- orthorhombic perovskite bismuth indate(100) surface [Pna21, No. 33], atoms: as cut, against: GaAs: r²SCAN semilocal ionisation energy 6.98 eV, semilocal electron affinity 3.52 eV, barrier for electrons from GaAs without a hybrid 0.64 eV, barrier for holes from GaAs without a hybrid 1.86 eV, limiting barrier from GaAs without a hybrid 0.64 eV
- Al5As3S3(010) surface [Cm, No. 8]: r²SCAN+rVV10 semilocal ionisation energy 6.05 eV, semilocal electron affinity 4.11 eV
- Tl2MoOF5 [I4mm], (110) surface: r²SCAN+rVV10 (remark: from the mean of two faces 0.8 eV apart; the crystal distorts in a learned potential) semilocal ionisation energy 5.43 eV, semilocal electron affinity 3.91 eV
- Ba3(BO3)As(11-20) surface [P63/mmc, No. 194]: r²SCAN semilocal ionisation energy 3.38 eV, semilocal electron affinity 1.56 eV
- Sn2GeO6 [P42/mnm], (110) surface: r²SCAN+rVV10 semilocal ionisation energy 8.14 eV, semilocal electron affinity 6.26 eV
- Cu2BeGeTe4 [I-4], (100) surface: r²SCAN+rVV10 semilocal ionisation energy 4.63 eV, semilocal electron affinity 4.45 eV
- cubic zinc telluride(110) surface, against: water: r²SCAN+rVV10 semilocal ionisation energy 5.36 eV, semilocal electron affinity 3.53 eV; vs experiment: ionisation energy = 5.76 eV ((110) face); ZnTe (cubic, F-43m): electron affinity = 3.5 eV
- CuGa3As2Te2 [P-4m2], (114) surface, against: water: r²SCAN+rVV10 semilocal ionisation energy 4.66 eV, semilocal electron affinity 4.11 eV
- InNbO4 [P2/c], (001) surface: r²SCAN+rVV10 semilocal ionisation energy 7.43 eV, semilocal electron affinity 3.63 eV
- Mg2GeO4 [Pnma], (100) surface: r²SCAN semilocal ionisation energy 5.95 eV, semilocal electron affinity 1.60 eV
- Sn4TeS3(100) surface [Pmn21, No. 31]: r²SCAN+rVV10 semilocal ionisation energy 4.37 eV, semilocal electron affinity 3.80 eV
- AgIn2AsTe2(100) surface [I-4m2, No. 119]: r²SCAN+rVV10 semilocal ionisation energy 4.93 eV, semilocal electron affinity 4.81 eV
- ZnIn2GeN4 [Pc], (210) surface: r²SCAN+rVV10 semilocal ionisation energy 5.64 eV, semilocal electron affinity 4.72 eV
- Pb2WO5 [C2/m], (20-1) surface: r²SCAN+rVV10 semilocal ionisation energy 6.70 eV, semilocal electron affinity 3.52 eV
- MgTe [F-43m], (110) surface, atoms: as cut, against: water: r²SCAN+rVV10 semilocal ionisation energy 5.26 eV, semilocal electron affinity 2.18 eV
- strontium germanate(110) surface [P212121, No. 19]: r²SCAN semilocal ionisation energy 7.03 eV, semilocal electron affinity 2.73 eV
- Ra3V4O13(20-1) surface [C2/c, No. 15]: r²SCAN semilocal ionisation energy 7.64 eV, semilocal electron affinity 4.28 eV
- Y3ScO6(111) surface [Ia-3, No. 206], against: InP: r²SCAN semilocal ionisation energy 6.18 eV, semilocal electron affinity 1.85 eV
- Ag2CdSiTe4 [I-42m], (102) surface: r²SCAN+rVV10 semilocal ionisation energy 5.22 eV, semilocal electron affinity 4.56 eV
- BiInO4(11-1) surface [P2/c, No. 13]: r²SCAN+rVV10 (remark: about 0.7 eV less on a face of like energy; a learned potential puts a cut that couldn't be used 0.18 J/m² lower) semilocal ionisation energy 8.00 eV, semilocal electron affinity 7.51 eV
- Ge4(CO3)Br6·H2O [P21/m], (001) surface: r²SCAN+rVV10 semilocal ionisation energy 6.27 eV, semilocal electron affinity 3.31 eV
- Y3Si6N11 [P4bm], (110) surface, atoms: as cut: r²SCAN+rVV10 (remark: from the mean of two faces 1.8 eV apart) semilocal ionisation energy 5.38 eV, semilocal electron affinity 1.93 eV
- CdZn3S4(110) surface [I-42m, No. 121], against: water: r²SCAN+rVV10 semilocal ionisation energy 6.31 eV, semilocal electron affinity 4.02 eV
- TlSnBr2F [Imm2], (100) surface: r²SCAN+rVV10 semilocal ionisation energy 6.08 eV, semilocal electron affinity 2.89 eV